Simulation summary

Mn9Si2Ge [#164] by r2SCAN+rVV10 => calculated bandgap energy 0.00 eV
CsCl-type ScZn by LDA => calculated bandgap energy 0.00 eV
Hf2Zr3C5 [C2/m], (100) surface, 14.2 Å film by HISS => calculated bandgap energy 0.00 eV
Sn2Ag3AuIn2Bi2 [P3m1] by vdW-DF3-opt2 => calculated bandgap energy 0.00 eV
FrLi2As(0 1 0) [#59], 7.0 Å slab by HISS => calculated bandgap energy 1.25 eV
Pd2AlS3 [#8] by HSE06 (remark: doubtful) => calculated bandgap energy 0.31 eV
Fe5PtPdNi3(0 1 0) [#38], 7.2 Å slab by HSE06 => calculated bandgap energy 0.00 eV
HfMoSb4 [Cm], (010) surface, 5.4 Å film by r2SCAN => calculated bandgap energy 0.00 eV
RbTlIn2I3Cl [#6] by HSE06 => calculated bandgap energy 2.68 eV
ZnPo [F-43m] by HISS => calculated bandgap energy 0.72 eV
WRu4Al3(1 0 0) [#139], 10.6 Å slab by HISS => calculated bandgap energy 0.00 eV
Mg6Pd2Zn [P-3m1], (11-20) surface, 6.9 Å film by HSE06 => calculated bandgap energy 0.00 eV
TiMo3(1 1 0) [#225], 8.8 Å slab by SCAN+rVV10 => calculated bandgap energy 0.00 eV
In2Ga3AsSb4 [Imm2], (010) surface, 8.8 Å film by LDA => calculated bandgap energy 0.30 eV
ordered WSe0.5Te1.5 [#26], nanosheet, 3-layer slab by HSE12s => calculated bandgap energy 0.93 eV
Cs2AgAuCl2Br4(1 0 0) [#139], 11.3 Å slab by HSE06 => calculated bandgap energy 1.94 eV
Ba9In4 [I4/m], (101) surface, 10.8 Å film by LDA => calculated bandgap energy 0.00 eV
NaAcPb2S4 [#139] by HSE06 => calculated bandgap energy 1.42 eV
Cu3AgZn2Ge2Se8 [#5] by PBE0 => calculated bandgap energy 1.44 eV
Ni6GaAl5(0 1 0) [#65], 6.1 Å slab by HSE06 => calculated bandgap energy 0.00 eV
TiCrCl6, sheet by AM05 => calculated bandgap energy 0.00 eV
rhombohedral KNbO3 [R3m] by HSE06 => calculated bandgap energy 3.89 eV
GaSiSn2Bi2 [#6] by HSE12s => calculated bandgap energy 0.00 eV
BaAl3GaO7 [#173] by HSE06 => calculated bandgap energy 6.11 eV
SrInN(1 0 0) [#129], 7.7 Å slab by PBEsol => calculated bandgap energy 0.00 eV
VNiGe(0 1 0) [#11], 8.1 Å slab by HSEsol+SOC => calculated bandgap energy 0.00 eV
Au2SnBi(1 0 0) [#59], 4.4 Å slab by HSE06 => calculated bandgap energy 0.00 eV
α-tungsten monoboride by HSE06 => calculated bandgap energy 0.00 eV [experimental value: band gap = 0 eV (a metal, no gap)]
CsScS2(11-20) [#194], 9.6 Å slab by HSE06 => calculated bandgap energy 2.79 eV
Ir8Pd [I4/mmm], (001) surface, 5.7 Å film by r2SCAN => calculated bandgap energy 0.00 eV
CoPt3Ni2(1 0 0) [#12], 19.4 Å slab by PBEsol+DMFT => calculated bandgap energy 0.00 eV
TaIrAl [P-62m], (10-10) surface, 6.4 Å film by PBEsol => calculated bandgap energy 0.00 eV